Calculated properties

At the r2SCAN level, C1b MnPtSn shows a net moment of 1.32 μB/atom. As measured, MnPtSn (F-43m) has a net moment of 1.14 μB/atom. According to G₀W₀@PBE, calcium zinc oxysulfide [P6$_{3}$mc, #186] (based on the r2SCAN crystal structure) has a calculated band gap of 4.28 eV. Experimentally, CaZnOS (P63mc) has a band gap of 3.7 eV (hexagonal). According to PBE+D3, calomel (mercurous chloride) has a highest phonon at Γ with LO-TO splitting of 271 cm⁻¹. According to LDA, ZrSeS [P3m1] has an energy of formation of -1.48 eV/atom. At the HSEsol level, monoclinic double perovskite strontium yttrium niobate shows a volume of 13.7 Å³/atom. Experimentally, it has a volume of 14.05 Å³/atom (293 K, diffraction). At the r2SCAN, corrected for spin-orbit coupling level, 1T-platinum disulfide shows an energy of formation of -0.45 eV/atom. When PtS2 (P-3m1) is measured, the formation enthalpy is -108.8 kJ/mol. According to r2SCANh, rhombohedral bismuth ferrite [R3c, #161] has a volume of 12.4 Å³/atom. Experiment gives it a volume of 12.47 Å³/atom (295 K, diffraction). At the r2SCAN level, c-zirconia (remark: without LO-TO splitting) shows a top optical phonon of 574 cm-1. In experiments on ZrO2 (monoclinic, P21/c), the highest zone-centre phonon is 753 cm⁻¹ (powder, Raman spectroscopy). At the PBE level, γ-copper(I) bromide [F$\bar{4}$3m, #216] shows a volume of 23.4 Å³/atom. In the lab, it shows a volume of 23.09 Å³/atom (diffraction). At the PBEsol level, Ba4Ga4SnSe12 [P-421c] shows a calculated band gap of 1.35 eV. As measured, Ba4Ga4SnSe12 (P-421c) has a band gap of 2.16 eV (tetragonal). At the optB86b-vdW level, K3SbS4 [Cmc21] (remark: without LO-TO splitting) shows a top optical phonon of 357 cm-1. Experimentally, it has a highest zone-centre phonon of 390 cm⁻¹ (powder, Raman). According to vdW-DF-cx, chalcopyrite zinc germanium phosphide [I$\bar{4}$2d, #122] has a volume of 19.8 Å³/atom. In experiments on it, the volume is 20.05 Å³/atom (diffraction). According to PBE, chalcopyrite lithium indium telluride has a volume of 34.1 Å³/atom. According to B3LYP, spinel cadmium chromium sulfide (remark: of the electrons alone, at long wavelengths) has a refractive index of 2.73 and a birefringence of 0.000. Measurements on it find a refractive index of 2.84 (polycrystal, at 10000 nm, hot-pressed). According to vdW-DF2, rocksalt lithium bromide [Fm$\bar{3}$m, #225] has a TO phonon at Γ of 109 cm⁻¹. Experiment gives LiBr (Fm-3m) a zone-centre TO phonon of 170.9 cm⁻¹ (300 K). At the PBEsol level, lithium barium fluoride [Pm$\bar{3}$m, #221] shows a lattice constant a of 3.959 Å. In experiments on LiBaF3 (Pm-3m), a = 3.996 Å (inverse cubic perovskite, X-ray powder diffraction).